Within PBE, Fe3SSe2 (space group P-6m2) (-2.4% uniaxial strain along [1-100]) is found to have a lattice parameter a of 3.639 Å, a lattice constant c of 15.48 Å, a calculated density of 6.639 g/cm^3, a mean nearest-neighbour distance of 2.383 Å, a shortest S–neighbor distance in the first coordination shell of 2.338 Å and a distance from sulfur to the furthest atom in its first coordination sphere of 2.482 Å.
Within r2SCAN, C16 Zr2Ni (space group I4/mcm) is found to have a lattice parameter a of 6.469 Å, a lattice constant c of 5.245 Å, a calculated density of 7.298 g/cm^3, a mean nearest-neighbour distance of 2.708 Å, a shortest Ni–neighbor distance in the first coordination shell of 2.622 Å and a distance from nickel to the furthest atom in its first coordination sphere of 2.751 Å. In experiments on it, a = 6.49, c = 5.252 Å and the density is 7.234 g/cm³ (single crystal, 293 K).
Sn3S2Se4 (space group P3m1) was studied in PBE+D3(BJ), where its lattice parameter a equals 3.783 Å, its lattice constant c equals 17.82 Å, its calculated density equals 5.536 g/cm^3 and its mean nearest-neighbour distance equals 2.672 Å.
Within PBE, ordered Ga2.5Al0.5N2P (space group Cm) is found to have a lattice parameter a of 12.73 Å, a cell length b of 3.423 Å, a lattice constant c of 8.171 Å, a calculated density of 4.790 g/cm^3, a mean nearest-neighbour distance of 2.032 Å and a conventional unit cell angle β of 106.0 deg.
ordered Al2Se1.5Te1.5 (space group P2/m) was studied in PBE+D3(BJ), where its lattice parameter a equals 6.611 Å, its cell length b equals 3.821 Å, its lattice constant c equals 9.595 Å, its calculated density equals 5.086 g/cm^3, its mean nearest-neighbour distance equals 2.587 Å and its conventional unit cell angle β equals 101.4 deg.
cubic perovskite SrRuO3 was studied in PBEsol, where its lattice parameter a equals 3.906 Å, its calculated density equals 6.593 g/cm^3 and its mean nearest-neighbour distance equals 2.115 Å. In the lab, SrRuO3 (orthorhombic, Pnma) shows a density of 6.484 g/cm³.
ScSbSeTe2 (space group R3m) (-1% equibiaxial strain in (0001)) was studied in PBE+D3(BJ), where its lattice parameter a equals 4.016 Å, its lattice constant c equals 29.43 Å, its calculated density equals 6.072 g/cm^3, its mean nearest-neighbour distance equals 2.852 Å, its shortest Se–neighbor distance in the first coordination shell equals 2.776 Å and its distance from selenium to the furthest atom in its first coordination sphere equals 3.115 Å.
Within PBE, ordered PtGe0.5Si0.5 (space group Pmn21) (-0.5% equibiaxial strain in (010)) is found to have a lattice parameter a of 3.634 Å, a cell length b of 5.832 Å, a lattice constant c of 6.062 Å, a calculated density of 12.69 g/cm^3, a mean nearest-neighbour distance of 2.486 Å and a shortest Ge–neighbor distance in the first coordination shell of 2.527 Å.
Within r²SCAN+rVV10, BN (space group P-6m2) (+1.5% equibiaxial strain in (0001)) is found to have a lattice parameter a of 2.540 Å, a lattice constant c of 6.456 Å, a calculated density of 2.286 g/cm^3, a mean nearest-neighbour distance of 1.466 Å, a shortest N–neighbor distance in the first coordination shell of 1.466 Å and a distance from nitrogen to the furthest atom in its first coordination sphere of 1.466 Å. Measurements on unstrained BN (zincblende, F-43m) find a density of 3.49 g/cm³ (ceramic, sintered compact). Measurements on unstrained BN (α-BN, graphite type, P-6m2) find a = 2.504, c = 6.674 Å.
Within PBEsol, Pb4MnS2Te3 (space group C2/m) (+1% equibiaxial strain in (001)) is found to have a lattice parameter a of 13.62 Å, a cell length b of 6.203 Å, a lattice constant c of 9.506 Å, a calculated density of 7.705 g/cm^3, a mean nearest-neighbour distance of 2.796 Å and a shortest Mn–neighbor distance in the first coordination shell of 2.557 Å.
Within PBE+U, Mg3CrO5 (space group P4/nmm) is found to have a lattice parameter a of 6.584 Å and a lattice constant c of 4.788 Å.
Within PBE, Nb2AlC MAX phase (space group P63/mmc) (+0.75% biaxial strain in the (0001) plane) is found to have a lattice parameter a of 3.139 Å, a lattice constant c of 13.85 Å, a calculated density of 6.317 g/cm^3, a mean nearest-neighbour distance of 2.362 Å, a shortest Nb–neighbor distance in the first coordination shell of 2.191 Å and a distance from niobium to the furthest atom in its first coordination sphere of 2.191 Å. In experiments on unstrained Nb2AlC (P63/mmc), a = 3.107, c = 13.888 Å (X-ray diffraction) and the density is 6.44 g/cm³ (ceramic).
ordered PbS0.8Se0.2 (space group C2/m) (+3% equibiaxial strain in (001)) was studied in r2SCAN, where its lattice parameter a equals 14.53 Å, its cell length b equals 4.381 Å, its lattice constant c equals 10.21 Å, its calculated density equals 7.307 g/cm^3, its mean nearest-neighbour distance equals 2.994 Å and its shortest S–neighbor distance in the first coordination shell equals 2.976 Å.
A sheet of Sb2SeTe2 was studied in PBEsol, where its lattice parameter a equals 4.155 Å, its mean nearest-neighbour distance equals 2.936 Å, its thickness between the outermost atoms equals 7.225 Å, its shortest Sb–neighbor distance in the first coordination shell equals 2.804 Å and its distance from antimony to the furthest atom in its first coordination sphere equals 3.131 Å.
Within r2SCAN, ordered In0.375Ga0.25Al0.375P (space group Cm) is found to have a lattice parameter a of 26.06 Å, a cell length b of 3.974 Å, a lattice constant c of 6.899 Å, a calculated density of 3.792 g/cm^3, a mean nearest-neighbour distance of 2.393 Å and a conventional unit cell angle β of 95.03 deg.
Ag2Ni3Sn2 (space group C2/m) (-0.75% [010] uniaxial strain) was studied in PBE, where its lattice parameter a equals 12.05 Å, its cell length b equals 4.026 Å, its lattice constant c equals 5.411 Å, its calculated density equals 8.480 g/cm^3, its mean nearest-neighbour distance equals 2.598 Å and its shortest Ag–neighbor distance in the first coordination shell equals 2.661 Å.